revPBE gives diamond cubic elemental silicon a B$_{0}$ of 86 GPa. As measured, Si (Fd-3m) has a bulk modulus of 100 GPa (cubic).
PBE predicts that the Hf$_{2}$ZrMoC$_{4}$ (010) surface in C2/m, no. 12 (slab thickness = 6.5 Å) has a mean nearest-neighbour (NN) spacing of 2.113 Å, a vertical distance between the film's topmost and bottommost nuclei of 4.846 Å and a minimum atomic pair distance r$_{min}$ of 2.027 Å.
PBEsol predicts that S substituting for N (next to 2 Hf and 4 Ti) in HfTiN2 in Pmmm (under +0.5% of biaxial strain in the (100) plane ({110} on the underlying cubic axes), 1 in 16) has a substitution energy E$_{sub}$ of 2.21 eV.
PBEsol predicts that Bi replacing Sn in Si$_{2}$GeSn in P$\bar{6}$m2, no. 187 (substitution level 1/8) has a D(E) averaged from about 0.4 eV below to about 0.4 eV above E$_{F}$ of 0.175 states/eV per atom.
PBE0 predicts that a 2D sheet of carbon (C) in Fmmm, no. 69 (1 ML) has a calculated bandgap of 0.00 eV. In experiments on C (graphene), the band gap is 0.5 eV (monolayer, film, epitaxial layer periodically bonded to SiC substrate, grown at 1360 C; not free-standing graphene, angle-resolved photoemission).
rVV10 gives a 2D sheet of GeBi$_{2}$Te$_{4}$ in R3m, no. 160 (1 ML) a formation energy from the elements of -0.11 eV atom⁻¹.
r2SCAN gives the Ge$_{3}$C (11$\bar{2}$0) surface in P$\bar{6}$m2, no. 187 (slab thickness = 5.4 Å) a D(E) averaged from about 0.2 eV below to about 0.2 eV above E$_{F}$ of 0.239 states/eV per atom.
PBEsol gives Fe$_{2}$AsI in P$\bar{6}$m2, no. 187 a lattice constant a of 3.758 Å, a unit-cell edge length c of 5.852 Å, a ρ$_{calc}$ of 7.272 g/cc, a mean nearest-neighbour (NN) spacing of 2.426 Å and a minimum atomic pair distance r$_{min}$ of 2.219 Å.
PBEsol gives the In$_{3}$GaN$_{3}$As (11$\bar{2}$0) surface in P3m1, no. 156 (slab thickness = 5.4 Å) a mean nearest-neighbour (NN) spacing of 2.110 Å, a vertical distance between the film's topmost and bottommost nuclei of 4.804 Å and a minimum atomic pair distance r$_{min}$ of 1.894 Å.
PBE gives the (110) facet of columbium (Nb) in Im$\bar{3}$m, no. 229 (slab thickness = 13.8 Å) an E$_{vac}$ − E$_{F}$ of 4.61 eV. In the lab, it shows a work function of 4.63 eV ((110) face).
PBE+D3(BJ) predicts that Ge replacing Ga (site 2 of 2) in In$_{2}$Ga$_{2}$SSe$_{3}$ in P3m1, no. 156 (substitution level 1/8) (remark: doubtful: the moment doesn't fit the electron count, so bands are partly filled on this k-mesh) has a total magnetic moment per cell of 0.735 μB and a largest local spin magnetic moment μ$_{spin}$ of 0.095 μB.
PBEsol predicts that the (100) facet of silver orthothiophosphate (Ag$_{3}$PS$_{4}$) in Pmn2$_{1}$, no. 31 (slab thickness = 3.8 Å) has an electron affinity (EA) of 3.49 eV.
PBEsol predicts that Ga2Al3As5 in P1 has a lattice constant a of 4.023 Å, a b-axis lattice constant of 4.023 Å and a unit-cell edge length c of 16.57 Å.
PET-OMAD-S (machine-learned potential) gives Ta$_{5}$Nb in P2/m, no. 10 a VRH shear modulus G of 26.43 GPa, a Hill Young's modulus E$_{H}$ of 75.41 GPa, a ν$_{H}$ of 0.427, a longitudinal wave velocity of the polycrystalline aggregate of 3.636 km s⁻¹, a shear sound speed (polycrystalline) of 1.300 km s⁻¹ and a Θ$_{D}$ (elastic) of 168.9 K.
optB88-vdW predicts that a neutral Si vacancy (site 4 of 8) in Si8C7Ge in Pm (32-atom cell, from the pure elements) (remark: doubtful: it includes the strain energy of another functional's geometry) has a formation energy E$_{f}$ of 4.68 eV.
PBE predicts that the fluorite cadmium difluoride (110) surface in Fm$\bar{3}$m, no. 225 (slab thickness = 7.7 Å) has a calculated lowest direct band-gap energy E$_{dir}$ of 2.964 eV. Experiment gives bulk CdF2 (Fm-3m) a smallest direct gap of 8.7 eV.
PBE predicts that the HfZrN (010) surface in Cmmm, no. 65 (slab thickness = 7.7 Å) has a surface energy σ of 2.08 J m-2.
PBE gives Sc replacing Ce in CeLaTa$_{2}$S$_{2}$ in P4mm, no. 99 (substitution level 1/4) a D(E) averaged from about 0.4 eV below to about 0.4 eV above E$_{F}$ of 1.300 states/eV per atom, a spin polarization near E$_{F}$ of 15.24 %, a total magnetic moment per cell of 1.548 μB and a largest local spin magnetic moment μ$_{spin}$ of 0.425 μB.
PBE predicts that the B2 CoFe (110) surface (slab thickness = 7.9 Å) has a magnetic moment per atom of 2.22 μB per atom.
PBE predicts that the (010) surface of ZrTiGe2 in Amm2 (5.8 Å film) has a surface energy σ of 1.51 J m-2.
PBE+D4 gives AgAl in P$\bar{6}$m2, no. 187 (ε$_{biaxial}$ = -0.8%, strain plane (0001)) a D(E) averaged from about 0.4 eV below to about 0.4 eV above E$_{F}$ of 0.256 states/eV per atom.
r2SCAN predicts that MnFe in Pm$\bar{3}$m, no. 221 has a D(E) averaged from about 0.2 eV below to about 0.2 eV above E$_{F}$ of 1.129 states/eV per atom, a ⟨v$_{F}$⟩ of 3.161 10⁵ m/s, a spin polarization near E$_{F}$ of -79.07 % and a largest local spin magnetic moment μ$_{spin}$ of 3.445 μB.
PET-MAD-S 1.6 (machine-learned potential) predicts that Sn$_{2}$SiGe$_{3}$ in Cmc2$_{1}$, no. 36 has a cell volume per atom of 26.1 Å³/atom.
HSE06@PBE gives HfZrSn$_{2}$S$_{8}$ in Pm, no. 6 a calculated bandgap of 1.74 eV.